DFT results

Within r2SCAN, Ba₂Tl₃Ga (P2/m) is found to have a calculated electronic band gap of 0.00 eV. Within HSE06, AcTaO₄ (I4₁/a) is found to have a calculated electronic band gap of 6.57 eV. LiZn₃ (P6₃/mmc) was studied in r2SCAN, where its calculated electronic band gap equals 0.00 eV. Within HSE06, Bi₂ICl (Cm) is found to have a calculated electronic band gap of 0.83 eV. Within DD-r2SCANH, K₄Al₃Si₃O₁₂Cl (P4̄3n) is found to have a calculated electronic band gap of 8.97 eV. CsScCdPo3 (Cmcm) was studied in HSE06, where its calculated electronic band gap equals 1.43 eV. Within r2SCAN, Li₂CuTaO₄ (P2/c) is found to have a calculated electronic band gap of 2.37 eV. Measurements on LaRhO3 (Pnma) find a band gap of 1.6 eV (perovskite, approximate value). lanthanum rhodate (Pnma) was studied in HSE06, where its calculated electronic band gap equals 2.14 eV. ZnBe2S3 (Pmn21) was studied in HSE06, where its calculated electronic band gap equals 3.68 eV. Within r2SCAN+rVV10, CsBOS (Cmc2₁) is found to have a calculated electronic band gap of 2.92 eV. Measurements on Li2TiTeO6 (Pnn2) find a band gap of 3.67 eV. Li₂TiTeO₆ (Pnn2) was studied in HSE06, where its calculated electronic band gap equals 4.33 eV. Mn₃GeC (R3̄m) was studied in PBE, where its calculated electronic band gap equals 0.00 eV. Li₃IrH₄ (Cmcm) was studied in HSE06, where its calculated electronic band gap equals 0.65 eV. monoclinic Rb₂KLuF₆ was studied in HSE06, where its calculated electronic band gap equals 8.38 eV. LiSi₈ (R3m) was studied in r2SCAN, where its calculated electronic band gap equals 0.00 eV. Within HSE06+D3, Cs₆OSe₂ (P3̄m1) is found to have a calculated electronic band gap of 3.06 eV. Within HSE06, lithium hexafluorozirconate (P3̄1m) is found to have a calculated electronic band gap of 9.04 eV. Within HSE06, MoO₂Cl₂·H₂O (Pmn2₁) is found to have a calculated electronic band gap of 3.56 eV. bromine azide (Pmc2₁) was studied in vdW-DF2, where its calculated electronic band gap equals 1.27 eV. HgSi₂O₄ (F4̄3m) was studied in HSE06, where its calculated electronic band gap equals 4.67 eV. Within r2SCAN, Cs₃Rh₆Pb₂Bi₄ (I4/mmm) is found to have a calculated electronic band gap of 0.00 eV. rubidium tribromide (P2/m) was studied in DD-r2SCANH with spin-orbit coupling, where its calculated electronic band gap equals 2.04 eV. Li2CoRhO4 (R-3m) (no spin) was studied in r2SCAN+rVV10, where its calculated electronic band gap equals 0.99 eV. Within r2SCAN, Mg₃Al₃C₃N (P3m1) is found to have a calculated electronic band gap of 2.40 eV.